Calculated properties

* C11b Ti2Pd, biaxially strained by -1.5% in the (110) plane: PET-MAD-S 1.6 (machine-learned potential) average volume per atom 15.7 Å^3/atom; vs measured: unstrained Ti2Pd (I4/mmm): volume 16.00 Å³/atom (diffraction)